crystal & space group & system & measured & theory & remark & result \\
\hline
1T-HfS2 & P-3m1 & sheet, 5 layers & - & rev-vdW-DF2 & - & ionization energy 6.45 eV \\
TiNi$_2$Zn$_2$SiO$_8$ & Imm2, orthorhombic & - & - & PBEsol & - & magnetic moment 0.29 μB per atom \\
Ni$_3$Pt$_3$Sb$_2$ & P$\bar{4}$m2, tetragonal & - & - & PBEsol & - & density of states within about 0.4 eV of the Fermi level 0.814 states/eV per atom \\
Al$_2$Ga$_2$N$_3$As & Cm, monoclinic & - & - & PBE & - & shortest distance between two atoms 1.910 Å \\
AlGaAsSb & R3m, rhombohedral & neutral gallium-on-arsenic antisite defect (GaAs), 28-atom cell & - & PBEsol & - & mean outward shift of the defect site's first shell of neighbours -0.024 Å; largest shift of a host atom 0.096 Å \\
CaF2-type CoSi$_2$ & - & - & - & PBEsol & - & density of states within about 0.4 eV of the Fermi level 0.365 states/eV per atom \\
Al$_5$Cu$_3$Ni$_2$ & Cm, monoclinic & cobalt incorporated on the nickel sublattice (CoNi) (12-fold site), 16.7% Co & - & PBEsol & - & lattice constant a 11.78 Å; lattice constant b 3.993 Å; lattice constant c 6.657 Å; mean distance from the doped site to its 12 nearest neighbours 2.555 Å; change in volume per atom -0.111 % \\
TiSi & - & (010) film, about 12 Å thick, with V for the outermost Ti & - & PBEsol & - & density of states within about 0.2 eV of the Fermi level 0.810 states/eV per atom \\
HgCd$_2$S$_2$Se & P3m1, trigonal & (11$\bar{2}$0) facet, 4.3 Å film & - & WC & - & ionization energy 5.82 eV \\
trigonal Te & P3$_1$21, trigonal & - & a = 4.456, c = 5.928 Å (293 K, selected value from a critical compilation), density = 6.24 g/cm³ (hexagonal (trigonal symmetry), 298 K) & r2SCAN+D3(BJ) & - & lattice constant a 4.492 Å; lattice constant c 5.924 Å; density 6.141 g/cm³; mean distance to the nearest neighbour 2.840 Å; mean distance from Te to its 2 nearest neighbours 2.840 Å \\
Ni & Fm-3m & (001) surface, 8.8 Å film & Ni (Fm-3m): mean surface energy = 2.28 J/m² (crystal-vapor) & ADP (force field) & - & surface energy 2.17 J/m² \\
HgCdSTe & P3m1, trigonal & (11$\bar{2}$0) facet, 8.9 Å film & - & PBE & - & ionization energy 5.53 eV \\
MoWSSe$_3$ & Cm, monoclinic & atomically thin sheet, 1 layer & - & MACE-MPA-0 (machine-learned potential) & doubtful: it includes the strain energy of another functional's geometry & formation energy -0.67 eV per atom \\
Al3P2As & Imm2 & - & - & PBEsol & - & volume 21.2 Å³ per atom \\
Sb$_8$Se$_5$S$_7$ & Pm, monoclinic & - & - & PBEsol+D3 & doubtful: it includes the strain energy of another functional's geometry & formation energy -0.32 eV per atom \\
Si & - & (110) facet, 9.7 Å film, hydrogen-capped & - & PBEsol & doubtful: it includes the strain energy of another functional's geometry & surface energy relative to the bulk and H2 molecules 0.185 J/m² \\
FeSb$_2$ & - & thin (001)-oriented layer, about 8 Å thick & - & PBE & - & lattice constant a 5.757 Å; lattice constant b 6.512 Å; mean distance to the nearest neighbour 2.523 Å; height between the outermost atoms 6.511 Å \\
alpha-quartz BeF$_2$ & P3$_1$21, trigonal & lithium incorporated on the beryllium sublattice (LiBe), 16.7% Li & - & r2SCAN & - & net spin moment of the cell 1 μB; largest spin moment on one atom 0.224 μB \\
MoSi2-type ZnTi$_2$ & - & (110) facet, 6.4 Å film & - & RPBE & doubtful: it includes the strain energy of another functional's geometry & surface energy 2.01 J/m² \\
CdZn$_3$Li$_4$P$_4$ & P$\bar{4}$3m, cubic & - & - & PBE & - & density 3.822 g/cm³; mean distance to the nearest neighbour 2.504 Å; lattice constant a 5.848 Å; mean distance from Zn to its 4 nearest neighbours 2.505 Å; mean distance from Cd to its 4 nearest neighbours 2.618 Å \\
GaInPSb & P3m1, trigonal & - & - & PBEsol & - & formation energy -0.16 eV per atom \\
Ga3AlP2As2 & R3m & neutral As-on-P antisite (site 2 of 2), 32-atom cell, from the pure elements & - & PBEsol & doubtful & formation energy 0.17 eV \\
TlMg$_2$Ba & Fm$\bar{3}$m, cubic & - & - & PET-OMat-S (machine-learned potential) & - & volume 30.1 Å³ per atom \\
VTaO$_5$ & Pmn2$_1$, orthorhombic & (100) facet, 3.8 Å film & - & PET-MAD-S 1.6 (machine-learned potential) & - & surface energy 0.56 J/m² \\
Ge2BiSbTe5 & Cm & (010) surface, 9.1 Å film & - & HSE06 & doubtful: the cell's symmetry or starting geometry may have kept it from a lower structure & electron affinity 4.46 eV \\
SnPtS & P2$_1$3, cubic & (001) facet, 6.1 Å film & - & PBEsol & - & surface energy 0.56 J/m² \\
Ge$_2$SSe & - & atomically thin sheet & - & PBE & - & ionization energy 4.30 eV \\
WSiC2 & R3m & - & - & PET-OMat-S (machine-learned potential) & - & lowest optical phonon at the zone centre (negative if imaginary) 149.8 cm⁻¹ \\
MoNaO$_2$ & R$\bar{3}$m, rhombohedral & (11$\bar{2}$0) facet, 8.5 Å film & - & RPBE & - & work function 1.90 eV \\
HfZrO4 & I41/a & neutral Hf vacancy, 24-atom cell & - & r2SCAN & - & mean outward shift of the defect site's first shell of neighbours 0.117 Å; largest shift of a host atom 0.207 Å \\
I-AuBr & I41/amd & Cd substituting for Au, 6.25% Cd & - & PBE+D3(BJ) & - & lattice constant c 9.110 Å; mean distance from the doped site to its 2 nearest neighbours 2.857 Å; change in volume per atom 0.350 % \\
MnCo & P-6m2 & (11-20) surface, 7.3 Å film & - & WC & doubtful: it includes the strain energy of another functional's geometry & surface energy 4.09 J/m² \\